Computed values

r2SCAN+rVV10 run on Zr4CuGa in #124 finished: average volume per atom = 20 Å³/atom
HSE06 run on CaHSBr in #186 finished: average volume per atom = 27 Å³/atom
MACE-MPA-0 (machine-learned potential) run on Ca2PBr in R-3m finished: average volume per atom = 28 Å³/atom
r2SCAN+rVV10 run on KSnFI2 in #11 finished: average volume per atom = 31 Å³/atom
LDA run on spinel magnesium gallate finished: average volume per atom = 10 Å³/atom
mBEEF run on CsRbMgMnF6 in #47 finished: average volume per atom = 15 Å³/atom
PBEsol run on BaSr3Si8 in P-3m1 finished: average volume per atom = 23 Å³/atom
r²SCAN run on Zn2SnGeAs4 in I-4 finished: average volume per atom = 24 Å³/atom
PBEsol run on CsRbAgP in Ama2 finished: average volume per atom = 32 Å³/atom
HSE06 run on ordered Hf0.5Ti0.5Pd2O6 in #12 finished: average volume per atom = 11 Å³/atom
r²SCAN run on Ba2LaNbO6 in #12 finished: average volume per atom = 16 Å³/atom [observed: volume = 16.10 Å³/atom (diffraction)]
PET-OMAD-S (machine-learned potential) run on silver antimony sulfide in #13 finished: average volume per atom = 21 Å³/atom [observed: AgSbS2 (C2/c): volume = 23.17 Å³/atom (diffraction)]
HSE06 run on Ga3PAsSb in #36 finished: average volume per atom = 24 Å³/atom
SevenNet-l3i5 (machine-learned potential) run on KPbBi in #186 finished: average volume per atom = 44 Å³/atom
PET-OMAD-S (machine-learned potential) run on LaAgCu in #12 finished: average volume per atom = 21 Å³/atom
PBEsol run on UMn4P2 in P42/mnm finished: average volume per atom = 12 Å³/atom
vdW-DF3-opt2 run on rock-salt ZnO in Fm-3m finished: average volume per atom = 10 Å³/atom [observed: ZnO (P63mc): volume = 11.90 Å³/atom (293 K, diffraction)]
MACE-MPA-0 (machine-learned potential) run on Ni6Co2Cu3Al in Immm finished: average volume per atom = 11 Å³/atom
PBEsol run on Cs5CuBi2 in #166 finished: average volume per atom = 45 Å³/atom
BEEF-vdW run on MnZnGa4O8 in #216 finished: average volume per atom = 11 Å³/atom
MACE-MPA-0 (machine-learned potential) run on Ta2Co in #140 finished: average volume per atom = 16 Å³/atom [observed: volume = 15.49 Å³/atom (diffraction)]
SevenNet-l3i5+D3(BJ) (machine-learned potential) run on Ce2SeF4 in #166 finished: average volume per atom = 16 Å³/atom
r²SCAN run on LaNi2In in #51 finished: average volume per atom = 19 Å³/atom
HSE06+D3 run on MgAu2F8 in C2/m finished: average volume per atom = 14 Å³/atom [observed: MgAu2F8 (P21/c): volume = 14.02 Å³/atom (diffraction)]
PBEsol run on Mn2Pd3Ag6 in #12 finished: average volume per atom = 16 Å³/atom
vdW-DF3-opt2 run on ordered Cd0.5Zn0.5Si0.5Ge0.5As2 in #82 finished: average volume per atom = 24 Å³/atom
r²SCAN run on LaScPd10Ge4 in C2/m finished: average volume per atom = 17 Å³/atom
r²SCAN run on Sc2GeS in R-3m finished: average volume per atom = 19 Å³/atom
SevenNet-0 (machine-learned potential) run on CuHg2GaTe4 in #121 finished: average volume per atom = 32 Å³/atom
HSE06 run on MnP-type NiSi in Pnma finished: average volume per atom = 12 Å³/atom [observed: volume = 12.10 Å³/atom (diffraction)]
r²SCAN run on GaBiV2O8 in #2 finished: average volume per atom = 12 Å³/atom
r2SCAN+SOC run on Ca2ScPd3 in #123 finished: average volume per atom = 20 Å³/atom